{"formula": "ZnCdMg2O4", "sg": "No. 6", "case": "Ga on the Zn site (Ga_Zn), 1 in 4", "xc": "GGA-PBE", "lattice constant a [Å]": 5.400, "lattice constant b [Å]": 3.355, "lattice constant c [Å]": 5.924, "mean distance from the doped site to its 4 nearest neighbours [Å]": 1.900, "change in volume per atom [%]": 0.406}
{"formula": "PdSb2", "sg": "No. 205", "case": "Ge on the Sb site (Ge_Sb), 12.5% Ge", "xc": "GGA-PBEsol", "lattice constant a [Å]": 6.412, "mean distance from the doped site to its 4 nearest neighbours [Å]": 2.611, "change in volume per atom [%]": -2.322}
{"formula": "ordered Al0.75Ga0.25N", "sg": "No. 221", "case": "C on the N site (C_N) (next to 6 Al), 1 in 16", "xc": "GGA-PBEsol", "lattice constant a [Å]": 4.112, "mean distance from the doped site to its 6 nearest neighbours [Å]": 2.054, "change in volume per atom [%]": 0.999}
{"formula": "NiCoB", "sg": "No. 69", "case": "under -2.4% of biaxial strain in the (100) plane ({001} on the underlying tetragonal axes)", "xc": "GGA-PBEsol", "lattice constant a [Å]": 4.244, "lattice constant b [Å]": 6.768, "lattice constant c [Å]": 6.819}
{"formula": "As2S3", "sg": "No. 12", "xc": "PBE+D3(BJ)", "lattice constant a [Å]": 12.85, "lattice constant b [Å]": 3.576, "lattice constant c [Å]": 8.961}
{"formula": "LiNbO3-type ZnTiO3", "sg": "R3c", "case": "Al substituting for Zn, 12.5% Al", "xc": "GGA-PBEsol", "lattice constant a [Å]": 5.053, "lattice constant c [Å]": 13.72, "mean distance from the doped site to its 6 nearest neighbours [Å]": 1.931, "change in volume per atom [%]": -0.797}
{"formula": "Cu2Rh", "sg": "No. 139", "xc": "GGA-PBE", "lattice constant a [Å]": 2.659, "lattice constant c [Å]": 10.87, "density [g/cm³]": 9.941, "mean distance to the nearest neighbour [Å]": 2.581, "shortest distance between two atoms [Å]": 2.551}
{"formula": "Mn2As", "sg": "No. 129", "xc": "GGA-PBEsol", "lattice constant a [Å]": 3.547, "lattice constant c [Å]": 6.246, "lab value": "a = 3.78, c = 6.28 Å (tetragonal Cu2Sb-type)"}
{"formula": "ordered Sn0.1Si0.4Ge0.5", "sg": "No. 8", "xc": "r²SCAN", "lattice constant a [Å]": 13.25, "lattice constant b [Å]": 3.994, "lattice constant c [Å]": 9.789}
{"formula": "Nb2TaN3", "sg": "No. 187", "case": "under +1.5% of biaxial strain in the (0001) plane", "xc": "GGA-PBEsol", "lattice constant a [Å]": 2.975, "lattice constant c [Å]": 8.542}
{"formula": "ordered Si0.25Ge0.75S2", "sg": "No. 5", "xc": "GGA-PBE", "lattice constant a [Å]": 8.470, "lattice constant b [Å]": 8.392, "lattice constant c [Å]": 8.338, "density [g/cm³]": 2.815, "mean distance to the nearest neighbour [Å]": 2.201, "β of the conventional cell [°]": 90.10}
{"formula": "SiC", "sg": "No. 156", "case": "P on the C site (P_C) (site 1 of 5), 1 in 20", "xc": "GGA-PBE", "lattice constant a [Å]": 3.130, "lattice constant c [Å]": 12.80, "mean distance from the doped site to its 4 nearest neighbours [Å]": 2.170, "change in volume per atom [%]": 2.904}
{"formula": "Ga4In2N3As3", "sg": "No. 156", "xc": "GGA-PBE", "lattice constant a [Å]": 3.745, "lattice constant c [Å]": 18.74}
{"formula": "ordered NiSe0.5S0.5", "sg": "No. 187", "xc": "GGA-PBE", "lattice constant a [Å]": 3.569, "lattice constant c [Å]": 5.246, "density [g/cm³]": 6.554, "mean distance to the nearest neighbour [Å]": 2.429, "shortest distance between two atoms [Å]": 2.415}
{"formula": "ZrHfSr2O6", "sg": "No. 87", "case": "N on the O site (N_O) (6-fold site), 1 in 24", "xc": "GGA-PBEsol", "lattice constant a [Å]": 5.725, "lattice constant c [Å]": 8.340, "mean distance from the doped site to its 2 nearest neighbours [Å]": 2.118, "change in volume per atom [%]": 0.488}
{"formula": "Sb4Se3Te3", "sg": "C2/m", "case": "Ge substituting for Sb (site 2 of 2), 12.5% Ge", "xc": "rev-vdW-DF2", "lattice constant a [Å]": 19.86, "lattice constant b [Å]": 4.142, "lattice constant c [Å]": 7.153, "mean distance from the doped site to its 6 nearest neighbours [Å]": 2.928, "change in volume per atom [%]": -2.405}
{"formula": "MoW3Se4Te4", "sg": "No. 156", "xc": "PBE+D3(BJ)", "lattice constant a [Å]": 3.386, "lattice constant c [Å]": 26.52}
{"formula": "Ti3NbSi4", "sg": "No. 47", "case": "under +1% of biaxial strain in the (001) plane (on the ordered crystal's own axes)", "xc": "GGA-PBEsol", "lattice constant a [Å]": 3.584, "lattice constant b [Å]": 4.355, "lattice constant c [Å]": 7.505}
{"formula": "GaIn4P2Sb3", "sg": "No. 8", "xc": "GGA-PBE", "lattice constant a [Å]": 7.692, "lattice constant b [Å]": 4.441, "lattice constant c [Å]": 18.34}
{"formula": "ordered MoSe0.5Te1.5", "sg": "No. 156", "case": "As on the Te site (As_Te) (site 1 of 3), under +1.5% of biaxial strain in the (0001) plane, 8.33% As", "xc": "rev-vdW-DF2", "lattice constant a [Å]": 3.528, "lattice constant c [Å]": 13.33, "mean distance from the doped site to its 3 nearest neighbours [Å]": 2.540, "change in volume per atom [%]": -2.627}
{"formula": "ordered Ge0.4375Si0.5625", "sg": "No. 156", "case": "As on the Ge site (As_Ge) (site 3 of 7), 14.3% As", "xc": "r²SCAN", "lattice constant a [Å]": 3.925, "lattice constant c [Å]": 25.59, "mean distance from the doped site to its 4 nearest neighbours [Å]": 2.433, "change in volume per atom [%]": 0.656}
{"formula": "Si2CGe", "sg": "No. 8", "xc": "GGA-PBE", "lattice constant a [Å]": 13.28, "lattice constant b [Å]": 3.459, "lattice constant c [Å]": 12.06}
{"formula": "Ga2CS", "sg": "No. 8", "case": "under +3.6% of biaxial strain in the (10-10) plane (on the ordered crystal's own axes)", "xc": "GGA-PBEsol", "lattice constant a [Å]": 5.966, "lattice constant b [Å]": 3.625, "lattice constant c [Å]": 6.355}
{"formula": "TaNbO5", "sg": "P2/m", "case": "N substituting for O (site 2 of 6), 1 in 20", "xc": "GGA-PBEsol", "lattice constant a [Å]": 5.709, "lattice constant b [Å]": 3.571, "lattice constant c [Å]": 12.02, "mean distance from the doped site to its 2 nearest neighbours [Å]": 1.984, "change in volume per atom [%]": 0.651}
{"formula": "InSc2N3", "sg": "No. 11", "xc": "GGA-PBEsol", "lattice constant a [Å]": 5.520, "lattice constant b [Å]": 3.218, "lattice constant c [Å]": 7.846, "density [g/cm³]": 5.880, "mean distance to the nearest neighbour [Å]": 2.223, "β of the conventional cell [°]": 90.48}
{"formula": "ordered PtSe1.5Te0.5", "sg": "No. 156", "case": "Fe on the Pt site (Fe_Pt) (next to 3 Se and 3 Te), 25% Fe", "xc": "rev-vdW-DF2", "lattice constant a [Å]": 3.600, "lattice constant c [Å]": 11.59, "mean distance from the doped site to its 6 nearest neighbours [Å]": 2.549, "change in volume per atom [%]": -1.702}
{"formula": "Al5AsSb4", "sg": "R3m", "case": "Sn substituting for Sb (site 4 of 4), 1 in 16", "xc": "GGA-PBEsol", "lattice constant a [Å]": 4.285, "lattice constant c [Å]": 52.88, "mean distance from the doped site to its 4 nearest neighbours [Å]": 2.642, "change in volume per atom [%]": 0.017}
{"formula": "Si4GeC3", "sg": "No. 215", "case": "Al on the Si site (Al_Si), 25% Al", "xc": "GGA-PBE", "lattice constant a [Å]": 4.720, "mean distance from the doped site to its 4 nearest neighbours [Å]": 2.143, "change in volume per atom [%]": 2.069}
{"formula": "InHg2AgY4", "sg": "No. 166", "xc": "r²SCAN", "lattice constant a [Å]": 5.232, "lattice constant c [Å]": 25.70, "density [g/cm³]": 8.008, "mean distance to the nearest neighbour [Å]": 3.148, "shortest distance between two atoms [Å]": 3.132}
{"formula": "TiSiC2", "sg": "No. 8", "case": "As on the C site (As_C) (site 8 of 8), 1 in 24", "xc": "r²SCAN", "lattice constant a [Å]": 5.559, "lattice constant b [Å]": 3.209, "lattice constant c [Å]": 21.58, "mean distance from the doped site to its 4 nearest neighbours [Å]": 2.397, "change in volume per atom [%]": 2.489}
{"formula": "ordered Mg0.5Zn0.5O", "sg": "No. 156", "case": "Cu on the Zn site (Cu_Zn), 1 in 9", "xc": "GGA-PBEsol", "lattice constant a [Å]": 3.267, "lattice constant c [Å]": 5.121, "mean distance from the doped site to its 4 nearest neighbours [Å]": 1.988, "change in volume per atom [%]": -0.142}
{"formula": "epsilon-Fe2N-type W2C", "case": "B on the C site (B_C) (site 2 of 2), 1 in 9", "xc": "GGA-PBE", "lattice constant a [Å]": 5.260, "lattice constant c [Å]": 4.776, "mean distance from the doped site to its 6 nearest neighbours [Å]": 2.155, "change in volume per atom [%]": 0.419}